| crystal | symmetry | case | theory | remark | result | expt. |
|---|---|---|---|---|---|---|
| Li2SrSnS4 | I-42m | at 2 gigapascals | r2SCAN meta-GGA | - | volume 21.4 Å³ per atom | Li2SrSnS4 (I-42m) at ambient pressure: volume 21.94 Å³/atom (296 K, diffraction) |
| ordered BaHf0.5Zr0.5P2 | P4mm | - | MACE-MPA-0 (machine-learned potential) | without LO-TO splitting | top optical phonon 362 cm⁻¹ | - |